First-principles data

formula; symmetry; case; functional; computed energy gap [eV]; observed
WCo2; C2/m; -; hybrid DFT (HSE06); 0.00; -
PbAg2AlSe4; I222; -; DFT (PBEsol); 0.00; -
Hf3Ge2; P4/mbm; ε_biax = -3.6% in the (001) plane, all other strains zero; hybrid DFT (HSE06); 0.00; unstrained Hf3Ge2 (P4/mbm): band gap = 0 eV (metallic, no gap)
Cu2MnHfS4; I-42m; biaxially strained by +1% in the (010) plane; DFT (r2SCAN); 1.55; -
Mo2Al3; I4/mmm; biaxially strained by +2.4% in the (001) plane; OFR2; 0.00; -
Ga3B3As4Bi2; P3m1; +1.5% [11-20] uniaxial strain; hybrid DFT (HSE06); 0.29; -
LiIn5S4Se4; P-42m; -1% [110] uniaxial strain; GW (G0W0 from HSE06); 2.48; -
Mo6C5; C2/m; -; HISS+SOC; 0.00; -
Sc4CoCu2Ga; R-3m; biaxially strained by -1.2% in the (10-10) plane; hybrid DFT (HSE06); 0.00; -
W5MoNi2; P-4m2; -; r2SCAN+rVV10; 0.00; -
Pb2CdBr6; P-31m; [11-20] axis strained by -1.5%, remaining dimensions unchanged; hybrid DFT (HSE06); 3.64; -
YGe2; I4_1/amd; -; BLYP; 0.00; band gap = 0 eV (Cc (tetragonal), a metal, no gap)
Mg4Cu2S5O; C2/m; -; DFT (r2SCAN); 0.00; -
InB3NP3; Pm; -; HSE12; 0.00; -
2H-TaSe2; -; -3% [11-20] uniaxial strain; DFT (LDA); 0.00; unstrained TaSe2 (P63/mmc): band gap = 0 eV (a metal, no gap)
AgInSe2; P4_2/m; +1% [100] uniaxial strain; HLE17; 2.90; unstrained AgInSe2 (I-42d): band gap = 1.2 eV
AuPd2CuSn2; P3m1; -0.5% uniaxial strain along [1-100]; hybrid DFT (HSE06); 0.00; -
Sr2PtNiO6; R-3; -; hybrid DFT (HSE06); 0.67; -
KCN; R3m; -; RS-DDH; 9.10; -
Ta4Pt5; I4/mmm; -; WC; 0.00; -
Mn2Cl2BrI; R3m; +1% uniaxial strain along [0001], other dimensions held; r2SCAN+rVV10; 1.69; -
BeCAs2; I-42d; -; PBE0-1/3; 1.22; -
Ru3Co2; I4/mmm; +2.4% uniaxial strain along [001]; HSEsol; 0.00; -
Sc2CrNi9; P4/mmm; +1.5% [001] uniaxial strain; DFT (r2SCAN); 0.00; -
BaPd2Al5; Immm; -; DFT (r2SCAN); 0.00; -
Ag2CdGeSeTe3; Aem2; Cm order with 42% unlike pairs; CAM-B3LYP; 2.92; -
Zr4IrPdP2; Pm; -; PBEsol+DMFT; 0.00; -
CdAl2SnO6; P-3m1; biaxially strained by +1% in the (0001) plane; hybrid DFT (HSE06); 0.31; -
TaPt6Sn; P4/mmm; biaxially strained by -3% in the (001) plane; LAK; 0.00; -
Sr2UCu2S5; C2/m; +1.5% shear strain between [001] and [010]; DFT (PBEsol); 0.00; -
Rb4PtAs2; R-3m; at 6 GPa; hybrid DFT (HSE06); 0.00; -
TiSn3S4Se4; Pm; -; r2SCAN+rVV10; 0.00; -